Simulation summary

DFT-r2SCAN gives AlIn₃Sb₃N (R3m) a mixing energy relative to In₄Sb₃N and Al₄Sb₃N in the P4̄3m structure of -15.39 meV per atom. DFT-r2SCAN gives the (100) surface of Co₂NiSi₆ (I4/mmm) (3.8 Å film) an electronic DOS in a window of about ±0.2 eV centered on the Fermi energy of 0.443 states/eV per atom. DFT-PBEsol predicts that Pd₂GaSb (Pmn2₁) has a length of lattice vector a of 3.753 angstrom, a unit-cell parameter b of 5.927 angstrom, a unit-cell parameter c of 6.273 angstrom, a D_calc of 9.622 g cm⁻³, an average nearest-neighbor distance of 2.568 angstrom and a minimum interatomic distance of 2.525 angstrom. DFT-r2SCAN gives the (112̄0) surface of TiTaC₂ (R3̄m) (4.6 Å film) (remark: doubtful: it includes the strain energy of another functional's geometry) a surface energy γ of 3.88 J/m2. PET-OMAD-S (machine-learned potential) predicts that HfMoAs₂ (Imm2) has a Voigt–Reuss–Hill shear modulus of 85.66 GPa, a Young's modulus E in the Hill approximation of 217.9 GPa, a Voigt-Reuss-Hill Poisson ratio ν_VRH of 0.272, a longitudinal wave speed cL in a polycrystal of 5.191 km/s, an aggregate shear-wave velocity VS of 2.906 km/s and a Debye temperature from elastic wave velocities of 371.9 K. DFT-PBEsol predicts that TaNbO₅ (P2/m) has a formation energy from the elements of -2.75 eV/atom. DFT-r2SCAN gives the (001) surface of V4GaS8 (F-43m) (14.4 Å film) an electronic DOS in a window of about ±0.2 eV centered on the Fermi energy of 0.130 states/eV per atom, a spin polarization near the Fermi level of -94.34 % and a max. atomic spin moment ms of 1.457 Bohr magnetons. DFT-PBEsol gives the (101) surface of Ta₂Si (I4/mcm) (3.9 Å film) a surface energy γ of 2.70 J/m2. optB88-vdW predicts that a freestanding sheet of HfSnS₂Se₂ (Pm) (2 layers) (remark: doubtful) has a workfunction of 6.24 eV. MACE-MPA-0 (machine-learned potential) predicts that In₃GaN₂As₂ (Cmm2) has a bulk modulus B of 77 GPa. DFT-PBEsol gives the (110) surface of chalcopyrite CdSnP2 (I-42d) (6.3 Å film) an electron affinity (EA) of 4.85 eV. Experimentally, CdSnP2 (chalcopyrite, I-42d) has an electron affinity of 4.41 eV. rev-vdW-DF2 predicts that a Bi substitutional on Ge (BiGe) in W₂GeSi₃ (Amm2) (25% Bi) has an electronic DOS in a window of about ±0.4 eV centered on the Fermi energy of 0.197 states/eV per atom. DFT-PBEsol predicts that a freestanding sheet of Pt₂Pd₂Se₄TeS₃ (remark: doubtful: it includes the strain energy of another functional's geometry) has an alloy formation energy referenced to the corresponding PtPdSe₂S₂ and PtPdSe₂Te₂ sheets of 4.107 meV per atom. DFT-r2SCAN predicts that a neutral La-on-Al antisite (LaAl) in Li₂LaAl (Fm3̄m) (32-atom cell, from the pure elements) (remark: doubtful: it includes the strain energy of another functional's geometry) has a formation energy E_f of 2.69 eV. DFT-r2SCAN predicts that the (110) surface of B2 ScAl (Pm3̄m) (7.1 Å film) (remark: doubtful: it includes the strain energy of another functional's geometry) has a surface energy γ of 1.45 J/m2. PBE+U predicts that the (001) surface of Fe2TeO6 (P42/mnm) (4.5 Å film) (remark: not the ground state) has a max. atomic spin moment ms of 3.988 Bohr magnetons. DFT-PBE predicts that In₂PSb (R3̄m) has a bulk modulus B of 56 GPa. DFT-PBE predicts that a (001) film of CoAl6 (about 13 Å thick, with Cu for the outermost Al) has a workfunction of 4.47 eV. HSEsol gives the (112̄0) surface of Zn₂SeTe (P3m1) (6.2 Å film) an electron affinity (EA) of 3.27 eV. DFT-PBE gives the (112̄0) surface of B₃N₂P (P3m1) (4.1 Å film) an electronic DOS in a window of about ±0.2 eV centered on the Fermi energy of 0.125 states/eV per atom. HSE03 predicts that a film, in (110) orientation, of ZnCdO₂ (about 9 Å thick ({100} on the underlying cubic axes), with Ca for the outermost Cd) has an electron affinity (EA) of 3.13 eV. PET-OMAD-S (machine-learned potential) gives the (001) surface of PtPdSe4 (P21/c) (5.9 Å film) a surface energy γ of 0.43 J/m2. HSE03 predicts that the (110) surface of TlPbI₃ (Cmcm) (17.5 Å film) has an electron affinity (EA) of 3.52 eV. DFT-HSE06 gives BP (R3̄m) a calculated minimum direct band gap of 3.294 eV. Measurements on BP (F-43m) find a smallest direct gap of 4.25 eV (film, photo- and electroreflectance).